{"compound": "hexagonal-diamond Ge", "space_group": "P6₃/mmc", "system": "-0.75% biaxial strain in the (0001) plane", "method": "r2SCAN", "calculated direct band gap [eV]": 0.236}
{"compound": "IrPtSi₂", "space_group": "P2₁/m", "system": "-0.75% biaxial strain in the (001) plane", "method": "PET-OMAD-S (machine-learned potential)", "energy relative to the unstrained structure [meV/atom]": 1.711, "mean in-plane normal stress in the tension-positive convention [GPa]": -2.581}
{"compound": "GaLuO3", "space_group": "Imm2", "method": "PBE", "remark": "doubtful", "formation energy per atom [eV per atom]": -2.55}
{"compound": "Hf₃WO₈", "space_group": "C222", "method": "LAK", "remark": "doubtful: a missing or small moment may come from starting with too little spin, or none", "electronic density of states near the Fermi level (within about 0.4 eV) [states/eV per atom]": 0.566}
{"compound": "VNb₂TaO₈", "space_group": "Cmm2", "system": "-1% biaxial strain in the (001) plane", "method": "r2SCAN", "lattice parameter a [Å]": 6.634, "lattice constant b [Å]": 6.695, "c [Å]": 6.185, "ρ [g/cm³]": 6.597, "mean NN distance [Å]": 1.987, "shortest V nearest-neighbour distance [Å]": 2.007}
{"compound": "Pt₆GeSi₂", "space_group": "P31m", "system": "+0.75% biaxial strain in the (0001) plane", "method": "PET-MAD-S 1.6 (machine-learned potential)", "energy relative to the unstrained structure [meV/atom]": 0.665, "mean in-plane normal stress in the tension-positive convention [GPa]": 0.951}
{"compound": "MgY4ScOs2", "space_group": "R-3m", "method": "PET-OMat-S (machine-learned potential)", "remark": "without LO-TO splitting", "highest-frequency Γ mode without LO–TO splitting [1/cm]": 253}
{"compound": "Zn₄SeS₃", "space_group": "P4̄3m", "system": "at 10 GPa", "method": "PBE+U", "average volume per atom [Å³/atom]": 18.8}
{"compound": "K₃Cl₂Br", "space_group": "P3̄m1", "system": "+1% biaxial strain in the (0001) plane", "method": "PBE", "lowest optical-branch frequency at the BZ center (negative for an imaginary mode) [1/cm]": 80.57}
{"compound": "Ni₂Si", "space_group": "P6̄2m", "system": "at 5 GPa", "method": "r2SCAN", "calculated bandgap energy [eV]": 0.00, "observed": "Ni2Si (Pnma) at ambient pressure: band gap = 0 eV (metallic, no gap)"}
{"compound": "GeSi₂N₄", "space_group": "Pm", "system": "+2% biaxial strain in the (001) plane, other dimensions held", "method": "PBE", "mean NN distance [Å]": 1.782, "shortest Ge nearest-neighbour distance [Å]": 1.855, "distance from germanium to the furthest atom in its first coordination sphere [Å]": 1.890}
{"compound": "NaSbS3", "space_group": "R3c", "method": "PBEsol", "hole conductivity effective mass (directional harmonic mean) [m₀]": 2.791}
{"compound": "HfTiO₄", "space_group": "I4̄m2", "system": "+2% uniaxial strain along [001], other dimensions held", "method": "PBEsol", "mean NN distance [Å]": 1.990, "shortest Hf nearest-neighbour distance [Å]": 2.021, "distance from hafnium to the furthest atom in its first coordination sphere [Å]": 2.151}
{"compound": "Bi₂Se", "space_group": "P3̄m1", "system": "+2% biaxial strain in the (10-10) plane", "method": "r2SCAN", "remark": "doubtful", "electronic density of states near the Fermi level (within about 0.4 eV) [states/eV per atom]": 0.440, "energy relative to the unstrained structure [meV/atom]": 4.154}
{"compound": "CsCl-type LiHg", "space_group": "Pm3̄m", "method": "PET-OMat-S (machine-learned potential)", "average volume per atom [Å³/atom]": 18.5, "observed": "volume = 17.76 Å³/atom (diffraction)"}
{"compound": "ZrWNi", "space_group": "Imma", "system": "spins alternating (010) planes", "method": "PBE", "net magnetic moment μ [μB/atom]": 0.00}
{"compound": "TaNbO₅", "space_group": "Pm", "method": "PBE0@PBE", "calculated bandgap energy [eV]": 4.31}
{"compound": "Al3GaSb2As2", "space_group": "Fmm2", "system": "+1.6% biaxial strain in the (001) plane", "method": "PBE", "calculated direct band gap [eV]": 0.446}
{"compound": "Cu₂InGaO₄", "space_group": "P3̄m1", "system": "+2.4% uniaxial strain along [1-100], other dimensions held", "method": "PBEsol", "remark": "without LO-TO splitting", "highest-frequency Γ mode without LO–TO splitting [1/cm]": 707}
{"compound": "hexagonal InN", "system": "-3% biaxial strain in the (10-10) plane", "method": "r2SCAN", "c [Å]": 5.555, "ρ [g/cm³]": 7.071, "mean NN distance [Å]": 2.142, "shortest In nearest-neighbour distance [Å]": 2.142, "distance from indium to the furthest atom in its first coordination sphere [Å]": 2.149, "strain component in the direction normal to (101̄0) [%]": 2.805, "observed": "unstrained InN (P63mc): a = 3.533, c = 5.692 Å, density = 6.81 g/cm³ (298 K)"}
{"compound": "BaSr₂Zr₃O₉", "space_group": "Cmmm", "method": "PBE", "ρ [g/cm³]": 5.485, "mean NN distance [Å]": 2.256, "lattice parameter a [Å]": 5.932, "lattice constant b [Å]": 17.78, "c [Å]": 4.192, "average Zr-site bond length (6 nearest neighbors) [Å]": 2.096}
{"compound": "WMo₃S₈", "space_group": "Cm", "system": "+0.5% uniaxial strain along [001]", "method": "GFN1-xTB (tight binding)", "remark": "doubtful: it relaxed to a cell whose proportions differ from the given one's by over 8%", "energy relative to the unstrained structure [meV/atom]": 0.206, "σ_uniaxial (tensile > 0) [GPa]": 0.748}
{"compound": "Zn₃As₂", "space_group": "Pn3̄m", "method": "PW91", "average volume per atom [Å³/atom]": 21.2, "observed": "volume = 19.61 Å³/atom (diffraction)"}
{"compound": "Zr₃TiN₄", "space_group": "P4/mmm", "method": "r2SCAN", "average volume per atom [Å³/atom]": 11.5}